DFT results

compound  symmetry  case  theory  remark  result  expt.
ordered Sn0.3Si0.7  R3m  -2.4% biaxial strain in the (0001) plane  DFT (PBEsol)  -  mean atomic volume 23 Å^3/atom  -
NbSi4C5  Imm2  at 4 GPa  GFN1-xTB (tight binding)  -  theoretical band gap Eg 0.0 eV  -
Ta2CrMoP4  P3m1  -  r2SCAN meta-GGA  -  DOS within ~0.2 eV of EF 0.507 states/eV per atom  -
half-Heusler FeTaSb  F-43m  -  WC  -  CBM effective mass 0.34 m0  -
VK3F7  P4/mbm  -  r2SCAN meta-GGA  -  magnetic moment 0.1 μB per atom  -
Pb7S4Se3  R-3m  -  DFT (PBE)  -  E_form -0.6 eV/atom  -
Sn2AuCu3Ag2  Pm  -  r2SCAN meta-GGA  -  theoretical band gap Eg 0.0 eV  -
ZnMnSe2  P3m1  -1.6% biaxial strain in the (11-20) plane  MACE-MPA-0 (machine-learned potential)  -  mean atomic volume 25 Å^3/atom  -
ordered HgSe0.25Te0.75  R3m  +0.5% uniaxial strain along [0001]  DFT (PBE)  -  strain energy 0.126 meV per atom; tension-positive uniaxial stress 0.247 GPa  -
WHf3O8  P2/m  -  r2SCAN meta-GGA  -  E_form -3.3 eV/atom  -
α-quartz SiO2  P3_121  +2% biaxial strain in the (11-20) plane  DFT (PBE)  -  theoretical smallest direct gap 5.854 eV  unstrained SiO2 (P42/mnm): optical gap = 8.75 eV (single crystal, 290 K, optical absorption threshold)
Sn5S3Se7  P3m1  +3% biaxial strain in the (0001) plane  r2SCAN+D3(BJ)  -  lattice parameter a 3.890 Å; unit-cell parameter c 29.81 Å; mass per unit volume 5.282 g/cc; mean nearest-neighbor separation 2.694 Å; shortest center-to-vertex distance in the S coordination polyhedron 2.640 Å; longest S–neighbour distance in the first coordination sphere 2.642 Å  -
PbGeSb2TeSe4  Cm  -  DFT (PBE)  -  theoretical smallest direct gap 0.352 eV  -
Fe7Si4  P-6m2  -  PET-OMat-S (machine-learned potential)  -  lowest zone-center optical phonon frequency (negative if imaginary) -90.15 cm⁻¹  -
Y3InGa3AlN8  Pm  +1% uniaxial strain along [001]  PET-OMAD-S+D3(BJ) (machine-learned potential)  -  strain energy 0.477 meV per atom; tension-positive uniaxial stress 1.109 GPa  -
rutile CrO2  -  started as rutile  r2SCAN meta-GGA  -  DOS within ~0.2 eV of EF 0.173 states/eV per atom; spin polarization near the Fermi level 100 %; largest local spin magnetic moment μ_spin 2.133 μ_B  -
In2SeS  -  sheet, +1% biaxial strain in its plane  r2SCAN meta-GGA  -  hole effective mass (harmonic mean over directions) 3.522 m0  -
Mo5B6  Cmmm  -  DFT (PBE)  doubtful: it includes the strain energy of another functional's geometry  E_form -0.5 eV/atom  -
ordered PbS0.5Se0.5  P4/mmm  -  PW91  -  theoretical smallest direct gap 0.434 eV  PbS0.5Se0.5 (alloy, Fm-3m): band gap = 0.33 eV (300 K)
Ti2NbVSi8  Pmm2  -  PET-OMat-S (machine-learned potential)  -  E_form -0.5 eV/atom  -
Li2KPS4  I-42m  -  DFT (PBE)  -  mean atomic volume 22 Å^3/atom  -
MnGaGe  P4/nmm  +1% biaxial strain in the (100) plane  DFT-LDA  -  DOS within ~0.2 eV of EF 0.464 states/eV per atom; spin polarization near the Fermi level 31.26 %; largest local spin magnetic moment μ_spin 2.527 μ_B  unstrained MnGaGe (Cu2Sb type, P4/nmm): ordered moment = 1.66 μB (for Mn, M(I) site)
α-GeTe  R3m  at 4 GPa  optB88-vdW  -  mean atomic volume 26 Å^3/atom  GeTe (Fm-3m) at ambient pressure: volume = 27.27 Å³/atom (diffraction)
Ga3AlAs4  P3m1  at 2 GPa  DFT (PBE)  -  theoretical smallest direct gap 0.589 eV  Ga0.75Al0.25As (alloy, F-43m): band gap = 1.81 eV (film, 300 K, direct, reflectivity)
CsC8  P6/mmm  -  DFT-LDA  -  DOS within ~0.2 eV of EF 0.222 states/eV per atom  -
BiCa6SiN2  Fm-3m  -  r2SCAN+SOC  -  mean atomic volume 23 Å^3/atom  -
Na  Im-3m  at 4 GPa  PET-OMat-S (machine-learned potential)  -  mean atomic volume 27 Å^3/atom  Na (Im-3m) at ambient pressure: volume = 39.49 Å³/atom (293 K, diffraction)
LiO  P4_2/mmc  -  DFT (PBE)  doubtful  average electron speed at the Fermi level 2.883 10⁵ m/s  -
TaZrGe2  Immm  -  DFT (PBEsol)  doubtful: it includes the strain energy of another functional's geometry  E_form -0.4 eV/atom  -
ordered Sn0.25Si0.75  R3m  -3% uniaxial strain along [0001]  GFN1-xTB (tight binding)  -  mean atomic volume 24 Å^3/atom  -
Ge2Si  I-4m2  +1% biaxial strain in the (110) plane  GFN1-xTB (tight binding)  -  strain energy 1.621 meV per atom; direction-averaged in-plane stress σip (positive for tension) 1.077 GPa  -
MnCaF4  I4/mcm  -2.4% biaxial strain in the (001) plane  DFT (PBE)  without LO-TO splitting  ω_max(Γ) 428 cm⁻¹  -